DFT-HSE06 run on SiB3N3H4 (Pmn21) finished: computed smallest direct band-gap energy Eg,dir = 5.72 eV
DFT-HSE06 run on Bi1 Li1 Yb1 (Pnma, orthorhombic) finished: computed smallest direct band-gap energy Eg,dir = 0.40 eV
DFT-HSE06 run on beta-tin selenide (Cmcm, orthorhombic) finished: computed smallest direct band-gap energy Eg,dir = 0.71 eV [expt.: SnSe (orthorhombic layered, Pnma): smallest direct gap 1.06 eV (single crystal, 300 K, spectroscopic ellipsometry)]
DFT-HSE06 run on B2 Be1 O6 Th1 (Pca2_1, orthorhombic) finished: computed smallest direct band-gap energy Eg,dir = 6.53 eV
DFT-HSE06 run on thortveitite-type indium germanate finished: computed smallest direct band-gap energy Eg,dir = 3.89 eV, volumetric mass density = 5.67 g/cm3, energy relative to competing phases = -27 meV/atom [expt.: band gap 4.43 eV]
DFT-HSE06 run on SrBiO2I (Cmcm) finished: computed smallest direct band-gap energy Eg,dir = 4.27 eV
DFT-HSE06 run on BiAl2S4 (P4/nnc) finished: computed smallest direct band-gap energy Eg,dir = 3.46 eV
r²SCAN+rVV10 run on rhodium vanadate (RhVO4) (I4_1md, tetragonal) finished: computed smallest direct band-gap energy Eg,dir = 0.38 eV
DFT-HSE06 run on Ga4 Ge1 Si1 Te2 (P-42c, tetragonal) finished: computed smallest direct band-gap energy Eg,dir = 1.18 eV
r²SCAN+rVV10 run on zirconia (ZrO2) (P2_1/m, monoclinic) finished: computed smallest direct band-gap energy Eg,dir = 4.80 eV [expt.: ZrO2 (monoclinic, P21/c): smallest direct gap 5.3 eV (electron energy loss spectroscopy)]
DFT-HSE06 run on Ge1 Hg1 Se4 Zn1 (I-4, tetragonal) finished: computed smallest direct band-gap energy Eg,dir = 1.61 eV
r²SCAN+rVV10 run on B1 Br1 Se1 (Pm, monoclinic) finished: computed smallest direct band-gap energy Eg,dir = 2.06 eV